Relaxed structures from a DFT study of anatase TiO2 (I41/amd) with Ge on 6.25% of the Ti sites (1.8×10²¹ cm⁻³); periodic array of neutral dopants, at the undoped r2SCAN lattice

They can include metastable forms, forms that only their symmetry keeps from distorting, and reference structures, such as a clean host or a free molecule. Many lattices were held, and may come from another functional.

A doped cell (GeTi15O32), relaxed in r2SCAN on the undoped crystal's lattice:
{"group": "I-4m2", "cell": {"a": 7.555, "c": 19.16}, "sites": [["Ge", "2b", 0, 0, 0.5], ["O", "4e", 0, 0, 0.1041], ["O", "4e", 0, 0, 0.401], ["O", "4f", 0, 0.5, 0.1049], ["O", "4f", 0, 0.5, 0.601], ["O", "8i", 0, 0.2472, 0.5192], ["O", "8i", 0, 0.2492, 0.022], ["O", "8i", 0, 0.2492, 0.7279], ["O", "8i", 0, 0.2496, 0.229], ["O", "16j", 0.2487, 0.2505, 0.8538], ["Ti", "2a", 0, 0, 0], ["Ti", "4f", 0, 0.5, 0.0021], ["Ti", "8h", 0.2496, 0.2504, 0.75], ["Ti", "8i", 0, 0.249, 0.1253], ["Ti", "8i", 0, 0.2509, 0.6236]]}
